DFT results

| Crystal | Symmetry | Method | Result | measured |
|---|---|---|---|---|
| monoclinic CrY2O6 | C2/c | HSE | theoretical minimum direct energy gap 3.14 eV | - |
| rhombohedral SnTe | R-3m | r2SCAN+rVV10 | formation energy per atom -0.26 eV per atom | SnTe (Fm-3m): formation enthalpy = -60.67 kJ/mol |
| monoclinic PtW3 | P21/m | LDA | TD-DFT reflectivity R at λ = 58.4 nm 37.3 %; TD-DFT reflectivity R at λ = 30.4 nm 1.25 %; absorption length at 58.4 nm (TDDFT) 4.9 nm; absorption length at 30.4 nm (TDDFT) 10.8 nm | - |
| orthorhombic TaRbOCl4 | Pmn21 | r2SCAN, of the electrons alone, at long wavelengths | birefringence δ 0.053; optical refractive index 1.835 | - |
| trigonal ZnCuYP2 | P3m1 | r²SCAN | electronic dielectric constant 15.61; min. optical phonon freq. (Γ point) 86 1/cm; highest zone-centre vibrational frequency including the LO shift 350 1/cm | - |
| hexagonal NbNaSe2 | P63/mmc | r2SCAN+rVV10, at 0 K, by one route | spontaneous electric polarisation (Ps) 0.0 μC/cm2 | - |
| hexagonal SnCuHf | P63mc | GGA-PBEsol | ρ(300 K) 33.1 μΩ cm | - |
| orthorhombic NaKCs | Imma | r2SCAN+rVV10 | mass density 1.49 g/cm3; decomposition energy (negative if stable) 14 meV/atom; atomization energy per atom 0.93 eV per atom; total DOS at the Fermi energy 0.76 per eV per atom | - |
| TaRhP2 | P63/mmc | r²SCAN | volume per atom 15.1 Å³/atom | - |
| Tl2SnS3 | C2/m | HSE | theoretical VBM–CBM gap 1.40 eV | band gap = 1.44 eV (indirect) |
| Dion–Jacobson layered perovskite Nb3Ca2RbO10 | - | r²SCAN | volume per atom 14.4 Å³/atom | volume = 13.88 Å³/atom (298 K, diffraction) |
| orthorhombic WK2Se4 | Pnma | r2SCAN+rVV10 | formation energy per atom -0.95 eV per atom | - |